Compound; Symmetry; Case; Theory; Remark; Result; experiment
SbNiH6; R-3, No. 148; at 3 GPa; SOGGA; -; N(E) within ~0.2 eV of EF 0.175 states/eV per atom; -
V2PdCu; P4/mmm, No. 123; +1.5% shear strain between [001] and [110]; LDA; -; "N(E) within ~0.2 eV of EF 1.009 states/eV per atom; Fermi velocity averaged over the Fermi surface 3.076 10⁵ m/s"; -
PdNi2InSb; P3m1, No. 156; -; HSE06; -; N(E) within ~0.2 eV of EF 0.380 states/eV per atom; -
Ta2TiMoSi4; Pmm2, No. 25; -0.5% uniaxial strain along [010]; r2SCAN+SOC; -; "N(E) within ~0.2 eV of EF 0.409 states/eV per atom; ΔE vs. the undeformed cell 0.230 meV per atom; tension-positive uniaxial stress -1.007 GPa"; -
U2PN2; I4/mmm, No. 139; -; r²SCAN; -; "N(E) within ~0.2 eV of EF 0.785 states/eV per atom; electron spin polarization in an energy window around EF 100 %; largest local spin magnetic moment μ_spin 1.604 μ_B"; U2PN2 (P-3m1): ordered moment = 1.7 μB (for U, at 4 K, by neutron diffraction)
Co2PtNi; Amm2; -4.5% biaxial strain in the (100) plane, other dimensions held; r²SCAN; doubtful: the average over energy may be far from the value at the Fermi level itself, and can even change the other way; "N(E) within ~0.2 eV of EF 0.766 states/eV per atom; electron spin polarization in an energy window around EF -67.52 %"; -
Ni3AlSn2; P4/mmm, No. 123; at 2.5 GPa; r²SCAN; -; N(E) within ~0.2 eV of EF 0.304 states/eV per atom; -
HfZrWSe6; P312; -; rev-vdW-DF2; -; N(E) within ~0.2 eV of EF 0.582 states/eV per atom; -